Calculated properties

rhombohedral Ba₂Cd₃Ge (R-3m, rhombohedral) by PET-MAD-S 1.6 (machine-learned potential) -> volume 28 Å^3/atom
triclinic ordered ZnSn₀.₅Si₀.₅Sb₁.₅P₀.₅ (P1, triclinic) by r2SCAN -> formation energy -0.1 eV per atom
Nb3Te (Pm-3n) by r2SCAN -> cell parameter a 5.268 Å, mass density 9.229 g cm⁻³, mean nearest-neighbour distance 2.712 Å [expt.: a = 5.261 Å]
rhombohedral ordered Ga₀.₅Al₀.₅As₀.₅Sb₀.₅ (R3m, rhombohedral) by PET-OMat-S (machine-learned potential) -> volume 27 Å^3/atom